| crystal | symmetry | case | functional | volume per atom [Å^3/atom] | experiment |
|---|---|---|---|---|---|
| alpha-Li₃N | - | (0001) plane strained biaxially by +1% | r²SCAN+D4 | 11 | unstrained Li3N (P6/mmm): volume 11.36 Å³/atom (diffraction) |
| AuTlS₂ | Cmcm, No. 63 | - | PET-OMat-S (machine-learned potential) | 31 | - |